Simulation summary

| Formula | Symmetry | System | Method | Remark | Average volume per atom [A^3/atom] | measured |
|---|---|---|---|---|---|---|
| wurtzite cadmium telluride | P6₃mc, No. 186 | under biaxial strain of -1% in the (0001) plane | GGA-PBE | - | 36 | unstrained CdTe (F-43m): volume 34.01 Å³/atom (diffraction) |
| ScGa2AlO6 | R3 | -3% biaxial strain in the (0001) plane | GGA-PBEsol | - | 9 | - |
| Sb4N3F3 | C2/m | at 12 GPa | PET-MAD-S 1.6 (machine-learned potential) | - | 13 | - |
| HfNbC₂ | P4/mmm, No. 123 | - | r²SCAN | - | 12 | - |
| LaLuAl2O6 | I-42m | +1% uniaxial strain along [110] | GGA-PBE | - | 11 | - |
| WNbO₄ | P2₁/c, No. 14 | - | MACE-MPA-0 (machine-learned potential) | doubtful: it relaxed to a cell whose proportions differ from the given one's by over 8% | 13 | - |
| delta-titanium hydride | Fm3̄m, No. 225 | uniaxially strained by +2.4% along [111] | SCAN | - | 7 | unstrained TiH2 (Fm-3m): volume 7.25 Å³/atom (diffraction) |
| CdZnO₂ | Cm, No. 8 | Cm-type order, 50% pairs of dissimilar atoms | GGA-PBEsol | - | 14 | - |
| Al₄AsPSb₂ | Pm, No. 6 | Pm-type order, 46% pairs of dissimilar atoms | PET-OMat-S (machine-learned potential) | - | 26 | - |
| InAlO₃ | R3m, No. 160 | uniaxially strained by -0.8% along [0001] | GGA-PBE | - | 11 | - |
| rock-salt indium arsenide | Fm3̄m, No. 225 | - | r²SCAN | - | 23 | InAs (F-43m): volume 27.79 Å³/atom (diffraction) |
| B2 IrAl | Pm3̄m, No. 221 | - | GGA-PBEsol | - | 13 | - |
| Cu₃Al₅ | Pmm2, No. 25 | uniaxially strained by -1.5% along [001] | PET-OMat-S (machine-learned potential) | - | 14 | - |
| InGaAl2Se6 | P-3m1 | - | SCAN | - | 24 | - |
| LaYNb₂O₈ | P2, No. 3 | under biaxial strain of -0.75% in the (100) plane | PET-OMat-S (machine-learned potential) | - | 13 | - |
| CdHgSSe | Pmm2, No. 25 | under biaxial strain of +1.2% in the (001) plane | PET-OMat-S (machine-learned potential) | - | 29 | - |
| Zn₅S₃Se₂ | R3m, No. 160 | - | PET-OMat-S (machine-learned potential) | - | 22 | - |
| BN | P-6m2 | at 4 GPa | r²SCAN+rVV10 | - | 8 | BN (F-43m) at ambient pressure: volume 5.91 Å³/atom (diffraction) |
| bcc lithium | - | - | MEAM (force field) | - | 22 | volume 21.61 Å³/atom (293 K, diffraction) |
| indium phosphide | - | - | PET-OMat-S (machine-learned potential) | - | 26 | volume 25.27 Å³/atom (diffraction) |
| MgAl₂ | Fd3̄m, No. 227 | under biaxial strain of +0.75% in the (001) plane | MACE-MPA-0 (machine-learned potential) | - | 19 | - |
| θ-alumina | - | under biaxial strain of -2% in the (001) plane | PET-MAD-S 1.6 (machine-learned potential) | - | 9 | unstrained Al2O3 (C2/m): volume 9.37 Å³/atom (diffraction) |
| cubic perovskite cesium magnesium fluoride | - | uniaxially strained by +3% along [111] | PBE+D3(BJ) | - | 15 | - |
| AgAs | P63/mmc | - | GGA-PBE | - | 20 | - |
| TaW₆Mo | P2/m, No. 10 | under biaxial strain of -2% in the (001) plane | PET-OMAD-S (machine-learned potential) | - | 16 | - |
| Zn₄SSe₃ | Pm, No. 6 | - | MACE-MPA-0+D3(BJ) (machine-learned potential) | - | 22 | - |
| Ti₂TaAl₃ | P4/mmm, No. 123 | - | GGA-PBEsol | - | 16 | - |
| InGa₃O₆ | R3, No. 146 | uniaxially strained by -1.5% along [0001] | GGA-PBEsol | - | 10 | - |
| Mg₆CoNi₂ | P2, No. 3 | under biaxial strain of +2% in the (001) plane | MACE-MPA-0 (machine-learned potential) | - | 18 | - |
| BVO₄ | I4̄, No. 82 | uniaxially strained by +1.6% along [110] | vdW-DF | - | 14 | - |
| Al₂SeS | Pmn2₁, No. 31 | - | SevenNet-0 (machine-learned potential) | - | 25 | - |
| SnGe | P6₃mc, No. 186 | uniaxially strained by +2.4% along [0001] | MACE-MPA-0 (machine-learned potential) | - | 29 | - |